DFT results

DFT-PBEsol run on PtNiGe2(010) slab (space group Pmc2_1), 17.9 Å thick film finished: DOS near EF (about ±0.2 eV) = 0.456 states/eV per atom
PET-OMat-S (machine-learned potential) run on CoPdGe2 (space group Pmn2_1) (remark: without LO-TO splitting) finished: top zone-centre optical mode = 270 cm^-1
revPBE run on NaScHgCd (space group P4mm), (110) surface, 7.4 Å film finished: electron work function = 2.40 eV
MACE-MPA-0 (machine-learned potential) run on WMoTeSe3 (space group P1), As on the Se site (site 3 of 6), sublattice concentration 1/12 (remark: doubtful: it includes the strain energy of another functional's geometry) finished: substitutional energy = 1.45 eV
DFT-r2SCAN run on Sc4YN5 (space group C2/m) finished: cell length a = 10.75 Å, b lattice parameter = 3.240 Å, lattice parameter c = 7.952 Å, crystallographic density Dx = 4.666 g/cc, average nearest-neighbor distance = 2.229 Å, β (conventional cell) = 119.5 degrees
PBEsol+D3 run on Mg3H4O5 (space group P-3m1) finished: calculated maximum gap around the Fermi energy = 3.844 eV, calculated gap between the highest occupied and lowest unoccupied levels = 3.844 eV
DFT-r2SCAN run on cubic Laves phase ZrCo2, Nb on the Zr site, doped with 25% niobium finished: cell length a = 6.798 Å, ⟨dNN⟩ (dopant site, 16-fold coordination) = 2.830 Å, relative variation of the volume per atom = -1.777 %
DFT-PBE run on ordered ZnSe0.5Te0.5(11-20) slab (space group P3m1), 4.1 Å thick film finished: calculated smallest direct gap = 2.738 eV; vs experimental value: bulk ZnSe0.5Te0.5 (alloy, F-43m): band gap = 2.3 eV
DFT-PBE run on TaMo4(010) slab (space group Fmmm), 6.8 Å thick film finished: electron work function = 4.71 eV
SevenNet-0 (machine-learned potential) run on SnSi3 (space group P1), P substituting for Si (site 9 of 9), 1 in 18 finished: substitutional energy = -0.24 eV
rev-vdW-DF2 run on LiMgPdHg (space group F-43m), Zn on the Hg site, sublattice concentration 1/8 finished: DOS near EF (about ±0.4 eV) = 0.331 states/eV per atom
DFT-PBEsol run on Ta (space group Im-3m), (111) surface, 8.5 Å film finished: DOS near EF (about ±0.2 eV) = 1.250 states/eV per atom
DFT-PBEsol run on Fe2Co4Ni (space group C2/m), (100) surface, 14.9 Å film finished: DOS near EF (about ±0.2 eV) = 1.062 states/eV per atom, electron spin polarization in an energy window around EF = -65.26 %, maximum local spin moment = 2.651 Bohr magnetons
DFT (LDA) run on HfO2 (space group P42/nmc), (100) surface, 3.6 Å film finished: calculated smallest direct gap = 3.736 eV; vs experimental value: bulk HfO2 (phase not stated): smallest direct gap = 5.9 eV
DFT-PBEsol run on BST50 (space group I4mm), neutral vacancy on the Ti sublattice, 30-atom simulation cell, with respect to the elemental phases finished: formation enthalpy = 14.96 eV
DFT-PBE run on 4H-SiC (space group P63mc) finished: formation energy from the elements = -0.27 eV atom⁻¹; vs experimental value: formation enthalpy = -66.6 kJ/mol (4H)
DFT-PBE run on karrooite (MgTi2O5) (space group Cmcm), (001) surface, 9.9 Å film finished: E_vac − E_CBM = 3.81 eV
EAM (force field) run on TiTaWMo (space group Cmm2) finished: lowest zone-center optical phonon frequency (negative if imaginary) = 69.47 cm^-1
DFT-PBE run on WC-type MoN (space group P-6m2), (11-20) surface, 8.6 Å film finished: average nearest-neighbor distance = 2.125 Å, separation of the film's two opposite outermost atomic planes = 7.066 Å, separation of the closest pair of atoms = 2.084 Å
DFT-r2SCAN run on NiAs-type chromium monotelluride(10-10) slab, 14.0 Å thick film finished: DOS near EF (about ±0.2 eV) = 0.332 states/eV per atom, electron spin polarization in an energy window around EF = 83.59 %, maximum local spin moment = 3.935 Bohr magnetons
DFT-PBEsol run on WMo2S3Se3, atomically thin sheet finished: formation energy from the elements = -0.82 eV atom⁻¹
DFT (LDA) run on Ru2PtNi (space group P3m1), (11-20) surface, 4.0 Å film (remark: doubtful: it includes the strain energy of another functional's geometry) finished: γ_surf = 3.41 J/m^2
WC run on Nb2CN (space group P4/mmm) (remark: doubtful: it includes the strain energy of another functional's geometry) finished: mixing enthalpy with respect to Fm-3m NbC and Fm-3m NbN = -6.868 meV/atom
DFT-PBEsol run on NiAs-type NiTe (space group P63/mmc), neutral Ni vacancy, under +0.5% of biaxial strain in the (0001) plane, 32-atom cell finished: mean radial shift ⟨Δr⟩ of the defect's first neighbours (negative if inward) = -0.004 Å, maximum host-atom displacement = 0.047 Å
DFT-PBEsol run on NiTiCl6 (space group R3), atomically thin sheet, 2-layer finished: valence band maximum below the vacuum level = 6.87 eV
DFT-PBEsol run on CuInW2O8 (space group C2/c) finished: formation energy from the elements = -1.87 eV atom⁻¹
DFT-PBEsol run on TiNiGe2 (space group Pmn21) finished: lowest zone-center optical phonon frequency (negative if imaginary) = 42.98 cm^-1
PBE+D3(BJ) run on TiPtSe4 (space group P-3m1) finished: DOS near EF (about ±0.4 eV) = 0.308 states/eV per atom
HSE06@PBE run on ordered KCl0.5Br0.5(11-20) slab (space group R-3m), 6.8 Å thick film finished: calculated band gap = 5.00 eV
DFT-HSE06 run on ordered PbS0.5Se0.5 (space group P3m1) finished: calculated band gap = 1.65 eV; vs experimental value: PbS0.5Se0.5 (alloy, Fm-3m): band gap = 0.33 eV (300 K)
DFT-PBE run on face-centered cubic gold(111) slab, 14.4 Å thick film finished: γ_surf = 0.72 J/m^2; vs experimental value: Au (fcc, Fm-3m): mean surface energy = 1.4 J/m² (solid surface tension)
HSE06@PBE run on SnCd2F6(100) slab (space group I4/mmm), 4.0 Å thick film finished: valence band maximum below the vacuum level = 6.86 eV